First-principles data

* Cs2ZrCl6 (space group P-3m1), +0.5% uniaxial strain along [1-100]: r2SCAN volume 31.5 Å^3/atom; vs experiment: unstrained Cs2ZrCl6 (Fm-3m): volume 31.31 Å³/atom (diffraction)
* delafossite AlAgO2 (space group R-3m, no. 166): PBEsol (remark: doubtful: the k-mesh, or the interpolation on it, may be too coarse) c-axis coefficient of thermal expansion (CTE) at 300 K 3.550 ppm/K
* monoclinic ZnGe2O5 (space group C2/c, no. 15): r2SCAN volume 11.3 Å^3/atom
* orthorhombic Zn2GeO4 (space group Imma, no. 74), fixed Zn2ZrO4 cell: HSE06 (remark: without LO-TO splitting) top zone-centre optical mode 613 1/cm; vs experiment: unstrained Zn2GeO4 (R-3): highest zone-centre phonon 802 cm⁻¹ (micro-Raman)
* beta-AlCo, applied [001]–[110] shear of +4.5%: AM05 (remark: without LO-TO splitting) top zone-centre optical mode 380 1/cm
* tetradymite-type Bi2Se2Te, (0001)-plane biaxial strain: -0.75%: r²SCAN+D3(BJ) (remark: without LO-TO splitting) top zone-centre optical mode 175 1/cm; vs experiment: unstrained Bi2Se2Te (rhombohedral tetradymite-type, R-3m): highest zone-centre phonon 159 cm⁻¹ (300 K, polarised micro-Raman)
* Zr4InAl (space group P-6m2): r²SCAN+SOC volume 21.5 Å^3/atom
* monoclinic ordered In0.4Ga0.2Al0.4N (space group Cm, no. 8): PET-MAD-S 1.6 (machine-learned potential) enthalpy of formation -0.79 eV/atom